DFT results

compound & space group & system & method & remark & calculated band gap [eV] & observed \\
\hline
rutile MgF2 & - & uniaxial [001] strain of -1% & HSE06 & - & 9.4 & unstrained MgF2 (P42/mnm): band gap = 12.0 eV \\
half-Heusler ScNiSb & F-43m & +1.2% uniaxial strain along [001] & HSE06 & - & 0.4 & unstrained ScNiSb (F-43m): band gap = 0.38 eV (Arrhenius fit of resistivity) \\
CaCN2 & R-3m & at 5 GPa & HSE06@PBE & - & 5.0 & - \\
W3Mo2 & R-3m & - & PBEsol & - & 0.0 & - \\
cubic BAs & F-43m & -0.8% biaxial strain in the (111) plane & optB88-vdW & - & 1.3 & unstrained BAs (zincblende, F-43m): band gap = 1.83 eV (single crystal, UV-Vis transmission) \\
tetragonal Cd2ZnSeTe2 & No. 119 & - & WC & - & 0.5 & - \\
tetragonal ordered Sn0.5Ge0.25Si0.25 & No. 115 & (001)-plane biaxial strain: +3.6%, cell clamped out of plane & LDA & - & 0.0 & - \\
perovskite KMgF3 & Pm-3m & +2.4% biaxial strain in the (001) plane, other dimensions held & GW (G0W0 from PBE) & - & 11.0 & - \\
tetragonal ordered Cd0.5Zn0.5Te & No. 115 & - & PBEsol & - & 0.8 & - \\
trigonal ScYGaN3 & No. 156 & lattice parameters set to ScInGaN3 values & HSE06 & - & 1.7 & - \\
wurtzite InN & P63mc & +1% uniaxial strain along [0001] & r2SCAN+rVV10 & - & 0.0 & unstrained InN (P63mc): band gap = 0.7 eV (300 K, direct) \\
cubic ordered Sr0.25Ca0.75F2 & No. 221 & - & LDA & - & 7.2 & - \\
O3-NaCoO2 & - & +0.5% (0001) biaxial strain & PBEsol & - & 0.8 & - \\
orthorhombic Li5Mg3 & No. 65 & - & LDA & - & 0.0 & - \\
tetragonal ordered LiI0.5Cl0.5 & No. 123 & - & r2SCAN & - & 5.2 & - \\
body-centered cubic V & - & uniaxial [001] strain of +1.5% & PBEsol & - & 0.0 & unstrained V (Im-3m): band gap = 0 eV (a metal, no gap) \\
tetragonal TiSi2C3 & No. 119 & +3% (001) biaxial strain & HSEsol & - & 1.7 & - \\
tetragonal Al3PN2 & No. 119 & - & PBE & doubtful: the gap is so narrow that the bands may be crossed or inverted & 0.1 & - \\
cubic Zr4C3N & No. 221 & - & LDA & - & 0.0 & - \\
hexagonal AgCu2In & No. 187 & - & r2SCAN & - & 0.0 & - \\
Li2CuSb & F-43m & -2% uniaxial strain along [111] & PBE0 & - & 1.4 & - \\
tetragonal TiSiC2 & No. 115 & -1.6% (110) biaxial strain & PBEsol & - & 0.4 & - \\
half-Heusler LiZnAs & No. 216 & (001)-plane biaxial strain: -3%, cell clamped out of plane & LDA & - & 0.7 & unstrained LiZnAs (F-43m): band gap = 1.5 eV (direct) \\
half-Heusler LiZnP & - & uniaxial [001] strain of -1.5%, laterally clamped & PBE0 & - & 2.5 & unstrained LiZnP (F-43m): band gap = 2.04 eV (direct) \\
Sc2AgRh & P4/mmm & - & LDA & - & 0.0 & - \\
cubic LiAu5 & No. 216 & - & PBE & - & 0.0 & - \\
cubic BN & No. 216 & uniaxial [001] strain of +3.6%, laterally clamped & HSE06@PBE & - & 5.5 & unstrained BN (zincblende, F-43m): band gap = 6.4 eV (300 K) \\
γ-LiBO2 & - & - & PW91 & - & 7.3 & LiBO2 (P21/c): optical gap = 7.56 eV (vacuum-UV transmission cutoff) \\
ScYN2 & P4/nmm & on the lattice of ScInN2 & r2SCAN & - & 0.3 & - \\
Mo3NbN4 & P4/mmm & on the lattice of Ti3NbN4 & PW91 & - & 0.0 & - \\
3R-InCuO2 & - & - & HSE06 & - & 1.7 & - \\
rock-salt CaS & - & uniaxial [001] strain of +1% & PBE+D4 & - & 2.3 & unstrained CaS (Fm-3m): band gap = 4.4 eV (indirect) \\